Calculated properties

Hf1 O6 Sc1 Ta1 [P42nm], +3% axial strain in the [100] direction by evGW0@r2SCAN → computed lowest direct bandgap 5.608 eV
Au1 Ba2 Br1 O2 [R-3m] by DFT-r2SCAN → computed lowest direct bandgap 2.589 eV
S3 Se3 Sn2 Zr1 [P3m1], external pressure of 2 GPa by sX-LDA → computed lowest direct bandgap 1.315 eV
Cd1 I3 Na1 [C2/m], keeping the AgCdI3 lattice by HSE06+D3(BJ) → computed lowest direct bandgap 3.306 eV
MgZn4S4Se [R3m] by vdW-DF-cx → computed lowest direct bandgap 1.718 eV
ordered In0.6Ga0.4As [R3m] by B1WC → computed lowest direct bandgap 0.361 eV
chalcopyrite ZnSnN2 [I-42d] by DFT (LDA) (remark: doubtful: the gap is so narrow that the bands may be crossed or inverted) → computed lowest direct bandgap 0.085 eV
cinnabar-type CdTe [P3121] by DFT (LDA) (remark: doubtful: the gap is so narrow that the bands may be crossed or inverted) → computed lowest direct bandgap 0.150 eV [expt.: CdTe (cubic, F-43m): band gap 1.44 eV (direct)]
At2 Cs1 Fr1 [P4/mmm], +0.8% (001) biaxial strain by r2SCAN+rVV10+SOC → computed lowest direct bandgap 2.546 eV
In4GaP2Sb3 [R3m] by PBE0-1/3 → computed lowest direct bandgap 1.048 eV
Li2 Mg1 Sn1 Te4 [I-4], external pressure of 1 GPa by DFT-HSE06 → computed lowest direct bandgap 2.240 eV
rock-salt MgSe [Fm-3m] by GW (G0W0 from PBE) → computed lowest direct bandgap 3.856 eV [expt.: MgSe (zincblende, F-43m): band gap 4.0 eV]
Mg1 Na1 O4 V1 [Cmcm] by DFT-HSE06 → computed lowest direct bandgap 5.285 eV
10H-ZnS, +1.5% (11-20) biaxial strain, out-of-plane dimension fixed by DD-r2SCANH → computed lowest direct bandgap 3.775 eV [expt.: unstrained ZnS (cubic, F-43m): band gap 3.68 eV (298 K)]
ferroelectric LiNbO3 [R3c] by LC-ωPBE → computed lowest direct bandgap 10.58 eV [expt.: smallest direct gap 4.12 eV (optical absorption)]
O2 S1 [P212121], external pressure of 2 GPa by HSE06+D3(BJ) → computed lowest direct bandgap 4.330 eV